Within SevenNet-l3i5 (machine-learned potential), Al6CoRu3 (P3m1) (-0.5% axial strain in the [1-100] direction) is found to have a mean atomic volume of 15.1 Å3/atom.
Ag2Se (Fm-3m) (+2.4% biaxial strain in the (001) plane) was studied in GGA-PBEsol, where its mean atomic volume equals 21.6 Å3/atom. In experiments on unstrained Ag2Se (P212121), the volume is 19.86 Å³/atom (290 K, diffraction).
Ge5Si (Imm2) was studied in GGA-PBEsol, where its mean atomic volume equals 22.3 Å3/atom.
Within GGA-PBE, PtTaGe (P4/nmm) is found to have a mean atomic volume of 17.4 Å3/atom.
TiS2 (titanium(IV) sulfide) (P-3m1) was studied in r2SCAN+rVV10, where its mean atomic volume equals 19.2 Å3/atom. In the lab, it shows a volume of 18.96 Å³/atom (diffraction).
Within rev-vdW-DF2, Mo2Ta2SSe7 (P3m1) is found to have a mean atomic volume of 21.0 Å3/atom.
wurtzite aluminium phosphide was studied in LDA, where its mean atomic volume equals 20.2 Å3/atom.
Within GGA-PBEsol, Ni3PtFe4 (P4/mmm) is found to have a mean atomic volume of 11.5 Å3/atom.
Within GGA-PBEsol, PtPdNi2Si4 (Pm) (+0.8% biaxial strain in the (001) plane) is found to have a mean atomic volume of 13.5 Å3/atom.
Within GFN1-xTB (tight binding), Al4PAs2Sb (Pm) (+2.4% axial strain in the [001] direction) is found to have a mean atomic volume of 22.5 Å3/atom.
Within r2SCAN+D3(BJ), Ga2TeSe (P3m1) ((0001) biaxial strain, ε = +1.6%) is found to have a mean atomic volume of 28.0 Å3/atom.
InScN2 (R-3m) was studied in GGA-PBEsol, where its mean atomic volume equals 12.0 Å3/atom.
Within r²SCAN, Sc7AlN8 (Fmm2) is found to have a mean atomic volume of 13.0 Å3/atom.
Within AM05, SiC (silicon carbide) (R3m) is found to have a mean atomic volume of 10.5 Å3/atom. As measured, SiC (P3m1) has a volume of 10.35 Å³/atom (diffraction).
Cu2Co (I4/mmm) was studied in GGA-PBE, where its mean atomic volume equals 11.6 Å3/atom.
Within PET-OMat-S (machine-learned potential), Li4GeO4 (P-1) (+1% biaxial strain in the (001) plane) is found to have a mean atomic volume of 10.3 Å3/atom. Measurements on unstrained Li4GeO4 (Cmcm) find a volume of 9.60 Å³/atom (diffraction).
KPS3 (C2/m) was studied in GGA-PBE, where its mean atomic volume equals 28.9 Å3/atom.
SbPbS2 (P63/mmc) was studied in r²SCAN, where its mean atomic volume equals 27.4 Å3/atom.
Within PET-OMAD-S (machine-learned potential), NaCl-type thallous bromide (+1.2% axial strain in the [001] direction) is found to have a mean atomic volume of 35.5 Å3/atom. As measured, unstrained TlBr (Pm-3m) has a volume of 31.52 Å³/atom (diffraction).
ReSTe (R3m) (at a pressure of 6 GPa) was studied in PBE+D3(BJ), where its mean atomic volume equals 18.2 Å3/atom. In experiments on ReSTe (F-43m) at ambient pressure, the volume is 21.19 Å³/atom (diffraction).
Ta2Se5 (Cmmm) was studied in r²SCAN, where its mean atomic volume equals 28.4 Å3/atom.
ZrHfF8 (P2) was studied in PBE+D3(BJ), where its mean atomic volume equals 12.4 Å3/atom.
Pb4S2SeTe (Cmmm) (-1% uniaxial strain along [010]) was studied in GGA-PBEsol, where its mean atomic volume equals 28.1 Å3/atom.
Within PBE+D3(BJ), PbMg7Se6Te2 (Amm2) (+2.4% axial strain in the [001] direction) is found to have a mean atomic volume of 29.8 Å3/atom.